hybrid DFT (HSE06) run on MnS in P63mc finished: average volume per atom = 22.2 Å3/atom [lab value: MnS (F-43m): volume 21.95 Å³/atom (diffraction)]